ordered Cd$_{0.5}$Zn$_{0.5}$MnTe$_2$ in #160, -0.8% uniaxial strain parallel to [11-20] by DFT-PBE (remark: doubtful: the gap is so narrow that the bands may be inverted) -> harmonic mean of the directional hole effective masses 0.166 m_0
Ga4AlP5 in Cm by PET-OMat-S+D3(BJ) (machine-learned potential) -> E$_f$ -0.44 eV per atom
HfSiO$_4$ in #216, -1.2% uniaxial strain parallel to [111] by DFT-PBEsol -> wavenumber of the lowest-lying optical phonon at the Brillouin zone centre (negative if imaginary) 36.48 1/cm, direction-averaged optical dielectric constant 2.243; vs observed: unstrained HfSiO4 (phase not stated): electronic permittivity 3.8
ScPO$_4$ in #82 by DFT-r2SCAN (remark: doubtful) -> conduction-band effective mass 0.67 m_0
BAl$_3$N$_4$ in #156 by DFT (LDA) (remark: doubtful: it includes the strain energy of another functional's geometry) -> E$_f$ -1.67 eV per atom
Li$_3$Te$_4$SbO$_{12}$ in #1 by DFT-HSE06 -> theoretical band-gap energy 3.64 eV
CaGe2 in P63mc, +2% biaxial strain in the (0001) plane by DFT-PBE -> mean atomic volume 24.8 Å^3/atom
wurtzite GaP in P63mc, -1% biaxial strain in the (10-10) plane by CHGNet 0.3.0 (machine-learned potential) -> E(ε) − E(0) 1.094 meV/atom, mean in-plane stress (negative in compression) -0.852 GPa
matlockite-type BiOCl, under 2 GPa by PBE+D3(BJ) -> mean atomic volume 18.0 Å^3/atom; vs observed: BiOCl (P4/nmm) at ambient pressure: volume 18.49 Å³/atom (293 K, diffraction)
body-centered cubic Rb by r2SCAN+SOC -> D(E) averaged from about 0.2 eV below to about 0.2 eV above E$_F$ 0.823 states/eV per atom, average electron speed at the Fermi level 8.241 10⁵ m/s
Ga$_2$InBiO$_6$ in #146 by MACE-MPA-0+D3(BJ) (machine-learned potential) -> elastic constant C$_{44}$ 57.27 GPa
rutile NiF2 in P42/mnm by PBE+U -> largest local magnetic moment (spin contribution) 1.793 Bohr magnetons; vs observed: ordered moment 2 μB (tetragonal, for Ni, 23 K)
ordered In$_{0.5}$Al$_{0.5}$Sb in #115 by DFT-PBEsol -> a-axis lattice constant 4.473 Å, c 6.302 Å, volumetric mass density 5.075 g cm⁻³, mean nearest-neighbor separation 2.708 Å, minimum distance from Al to its nearest neighbors 2.679 Å, distance from aluminum to the furthest atom in its first coordination sphere 2.679 Å
SnCdLi$_2$S$_4$ in #31 by rev-vdW-DF2 -> theoretical E$_g$ (direct) 2.007 eV; vs observed: band gap 3.26 eV (orthorhombic)
Fe$_3$Mn$_2$ in #69, (001) plane strained biaxially by -1.2% by optB88-vdW -> total magnetic moment per atom 1.52 μ_B/atom
Ni$_3$Co$_4$Mn in #115, (100) plane strained biaxially by +3% by PET-OMat-S (machine-learned potential) -> E(ε) − E(0) 11.67 meV/atom, mean in-plane stress (negative in compression) 5.162 GPa
Ni$_3$PtGe$_4$ in #6, in the PtNi$_3$Si$_4$ lattice by r2SCAN+rVV10 -> D(E) averaged from about 0.2 eV below to about 0.2 eV above E$_F$ 0.258 states/eV per atom
GeO$_2$ in #181, in the TiO$_2$ lattice by B3LYP -> theoretical band-gap energy 3.46 eV; vs observed: unstrained GeO2 (rutile, P42/mnm): band gap 4.6 eV (single crystal, spectroscopic ellipsometry)
Ge$_2$Sb$_2$Te$_5$ in #8, -1.2% uniaxial strain parallel to [010] by SevenNet-0 (machine-learned potential) -> E(ε) − E(0) 1.459 meV/atom, uniaxial stress (tension positive) -1.188 GPa
Pt2CoCu9 in P4/mmm by optB86b-vdW -> total magnetic moment per atom 0.12 μ_B/atom
ordered GaP$_{0.4}$As$_{0.6}$ in #44 by DFT-r2SCAN -> theoretical band-gap energy 1.40 eV; vs observed: GaP0.4As0.6 (alloy, F-43m): band gap 1.91 eV (300 K)
hcp Ag, relaxed from hcp by SCC-DFTB (tight binding) -> D(E) averaged from about 0.2 eV below to about 0.2 eV above E$_F$ 0.342 states/eV per atom, average electron speed at the Fermi level 11.47 10⁵ m/s, shear modulus (VRH average) 17.85 GPa, E$_{Hill}$ 50.73 GPa, total energy with respect to the face-centered cubic phase 2.09 meV/atom, Poisson's ratio ν$_H$ in the Hill approximation 0.421; vs observed: Ag (Fm-3m): shear modulus 28 GPa (single crystal); Ag (fcc, Fm-3m): Young's modulus 76 GPa (annealed), Poisson's ratio 0.37 (annealed)
AlB5N6 in R32, +1.6% uniaxial strain along [11-20] by GFN1-xTB (tight binding) (remark: doubtful: it relaxed to a cell whose proportions differ from the given one's by over 8%) -> theoretical E$_g$ (direct) 2.232 eV
HfGeO$_4$ in #65 by PBE+U -> conduction-band effective mass 0.32 m_0